First-principles data

Zr4CN3 (R-3m) was studied in PBEsol, where its density equals 7.212 g/cm³, its mean distance to the nearest neighbour equals 2.285 Å, its lattice constant a equals 3.243 Å, its lattice constant c equals 31.77 Å and its mean distance from the Zr site to its 6 nearest neighbours equals 2.293 Å.

Within LDA, cubic Fe3Zn (Pm-3m) (at the lattice parameters of Fe3Ag) (remark: doubtful) is found to have a magnetic moment of 1.68 μB/atom.

Ruddlesden-Popper barium orthoplumbate (shear strain of +5.4% between the [001] and [110] directions) was studied in PBE (remark: doubtful), where its shortest distance from Ba to its first shell of neighbours equals 2.547 Å and its longest distance from Ba to its first shell of neighbours equals 2.547 Å.

delta′-NbN (P63/mmc) (started as P63/mmc (form 2)) was studied in MS2, where its density of states within about 0.2 eV of the Fermi level equals 0.194 states/eV per atom and its mean Fermi velocity equals 4.365 10⁵ m/s.

orthorhombic ordered Zr0.25Ti1.75N (Amm2) was studied in PBEsol (remark: doubtful: it includes the strain energy of another functional's geometry), where its formation energy equals -1.44 eV/atom.

Within PBE+D3(BJ), 1T-ZrSe2 (P-3m1) (on the lattice of SnSe2) is found to have a calculated smallest direct gap of 0.800 eV. When unstrained ZrSe2 (P-3m1) is measured, the smallest direct gap is 1.61 eV.

hexagonal Ru5Co (P-6m2) (at the lattice parameters of Ru5Ir) was studied in TPSS, where its density of states within about 0.2 eV of the Fermi level equals 0.940 states/eV per atom, its spin polarisation near the Fermi level equals -5.23 % and its largest spin moment on one atom equals 1.380 μB.

Within PBEsol, tetragonal RuCoRh (I4mm) (at the lattice parameters of RuCoNi) (remark: doubtful) is found to have a largest spin moment on one atom of 0.184 μB.